Computed values

HSE06@PBE run on corundum-type gallium(III) oxide, -2.4% uniaxial strain along [11-20] finished: calculated band gap = 4.49 eV [experimental value: unstrained Ga2O3 (α, corundum, R-3c): band gap = 5.1 eV]
DFT-PBE run on DyMn4Si2 (P42/mnm) finished: volume = 13.5 Å³ per atom
DFT (LDA) run on lanthanum yttrium oxide (LaYO3) (#164), -0.8% biaxial strain in the (0001) plane finished: hole mass (harmonic mean over directions) = 6.918 m_e, energy relative to the unstrained cell = 1.534 meV/atom, mean in-plane stress, positive in tension = -2.228 GPa
rev-vdW-DF2 run on L12 Pt3Zn (Pm-3m) (remark: without LO-TO splitting) finished: highest zone-center phonon frequency = 192 cm⁻¹
DFT-PBE run on CdMgSTe (#160) (remark: without LO-TO splitting) finished: highest zone-center phonon frequency = 256 cm⁻¹
DFT (LDA) run on Pb3SSe2 (#164) finished: lowest optical phonon at the zone centre (negative if imaginary) = -96.19 cm⁻¹
DFT-r2SCAN run on PtS-type platinum(II) oxide (remark: without LO-TO splitting) finished: highest zone-center phonon frequency = 641 cm⁻¹ [experimental value: highest zone-centre phonon = 657 cm⁻¹ (B1g, highest of Raman-active modes only, Raman scattering)]
DFT-PBEsol run on tantalum niobium oxide Ta3NbO10 (#38) finished: lattice constant a = 7.141 Å, lattice constant b = 7.150 Å, lattice constant c = 9.480 Å, density = 5.460 g/cm³, mean distance to the nearest neighbour = 1.870 Å, shortest distance from Ta to its first shell of neighbours = 1.867 Å
BLYP run on Al4As3Ga2Sb3 (#8) (remark: doubtful: the gap is so narrow that the bands may be crossed or inverted) finished: calculated smallest direct gap = 0.034 eV
DFT (LDA) run on titanium iron sulfide Ti4FeS8 (#12), at 10 GPa finished: density of states within about 0.4 eV of the Fermi level = 0.453 states/eV per atom
PET-OMat-S (machine-learned potential) run on ferberite (iron tungstate) finished: volume = 11.8 Å³ per atom [experimental value: volume = 11.31 Å³/atom (diffraction)]
DFT-PBEsol run on scandium aluminum nitride Sc2AlN3 (#164) (remark: without LO-TO splitting) finished: highest zone-center phonon frequency = 699 cm⁻¹